Computed values

Formula; Space group; System; experimental value; Method; Remark; Result
Ag2Co3Cu; P3m1, #156; -; -; WC; -; "N(E) within ~0.4 eV of EF 0.825 states/eV per atom; spin polarization around the Fermi energy -57.96 %; largest on-site spin moment 1.749 Bohr magnetons"
4H-ZnS; P63mc; -; -; PET-OMat-S (machine-learned potential); -; energy relative to the R3m phase 0.30 meV atom⁻¹
ordered ZnGe1.5Sn1.5O4; P4mm, #99; -; -; HSE06@PBE; -; computed direct band gap 1.796 eV
CoMnNi6; P4/mmm, #123; -3% axial strain in the [001] direction; -; MEAM (force field); -; "strain energy per atom 4.436 meV atom⁻¹; axial stress under uniaxial loading (tensile positive) -4.149 GPa"
AlBN2; Pm, #6; -; -; HSE06@PBE; -; computed direct band gap 4.499 eV
ordered Mg0.25Zn0.75O; Pmm2, #25; +1.6% axial strain in the [100] direction; Mg0.25Zn0.75O (alloy, wurtzite, P63mc): band gap = 3.8 eV (film, 300 K, optical absorption); GGA-PBEsol; -; computed direct band gap 1.334 eV
LuNi2Si2; I4/mmm, #139; -; -; PET-OMAD-S (machine-learned potential); -; volume per atom 14 Å³ per atom
As2EuFe2; I4/mmm, #139; -; -; PW91; doubtful; "N(E) within ~0.2 eV of EF 0.869 states/eV per atom; spin polarization around the Fermi energy 37.97 %"
ordered Ni2Ge0.5Si0.5; P-6m2, #187; -; -; GGA-PBEsol; -; "lattice constant a 3.923 angstrom; c-axis length 4.968 angstrom; ρ_calc 8.415 g/cc; ⟨dNN⟩ 2.324 angstrom"
PtTe2; -; sheet, +0.75% uniaxial strain along the shortest lattice vector; -; PBE0@PBE; -; E_vac − E_VBM 5.4 eV
Ag3CuIn8; C222, #21; -; -; RPBE; doubtful; N(E) within ~0.4 eV of EF 0.360 states/eV per atom
CN3Ti4; C2/m, #12; -; -; GFN1-xTB (tight binding); -; volume per atom 9 Å³ per atom
O3-NaO2Sc; -; -1.5% isotropic strain within the (0001) plane; -; CHGNet 0.3.0 (machine-learned potential); -; "strain energy per atom 4.403 meV atom⁻¹; average in-plane stress (tensile positive) -3.954 GPa"
ordered In0.5Al0.5N; P3m1, #156; -0.75% isotropic strain within the (0001) plane; -; LDA; -; volume per atom 12 Å³ per atom
portlandite (CaH2O2); -; -0.75% isotropic strain within the (0001) plane; -; PBE+D3(BJ); -; "reciprocal of the direction-averaged inverse hole effective mass 1.248 m0; strain energy per atom 0.698 meV atom⁻¹; average in-plane stress (tensile positive) -1.011 GPa"
AlB5P6; Amm2, #38; -; -; PBE+D3(BJ); -; N(E) within ~0.4 eV of EF 0.065 states/eV per atom
Al2AsSb; P-4m2; -; -; LDA; -; "C13 48.61 GPa; C33 95.30 GPa; C44 43.76 GPa; VRH Poisson's ratio 0.273; calculated Vickers hardness (empirical relation) 5.191 GPa; polycrystalline longitudinal sound velocity 5.199 km s⁻¹"
ReSSe; -; sheet; -; MS2; doubtful; work function φ 4.2 eV
O3SnZn; C2/m, #12; (100) biaxial strain, ε∥ = +1.6%, ε⊥ = 0; -; PET-OMat-S (machine-learned potential); -; "strain energy per atom 5.400 meV atom⁻¹; average in-plane stress (tensile positive) 4.074 GPa"
N2NbSY; P-6m2, #187; -; -; MACE-MPA-0 (machine-learned potential); without LO-TO splitting; maximum zone-center phonon frequency (no LO-TO splitting) 684 1/cm
PdSn4; Ccce, #68; -2.25% isotropic strain within the (100) plane; -; GGA-PBE; -; "longest Pd bond length in the first coordination shell 2.844 angstrom; strain along the (100) plane normal 1.889 %"
CNRuV; P6_3mc, #186; -; -; r²SCAN; -; "ρ_calc 7.726 g/cc; ⟨dNN⟩ 1.993 angstrom; lattice constant a 2.829 angstrom; c-axis length 11.04 angstrom; mean bond length between the V site and its 6 nearest neighbours 2.069 angstrom"
AgI; Fm-3m, #225; -; AgI (wurtzite, P63mc): band gap = 2.8 eV (300 K); GW (G0W0@PBE); -; computed band gap 1.5 eV
Ge5Na; P-42_1m, #113; -2% axial strain in the [110] direction; -; LDA; -; "N(E) within ~0.4 eV of EF 0.193 states/eV per atom; axial stress under uniaxial loading (tensile positive) -2.795 GPa"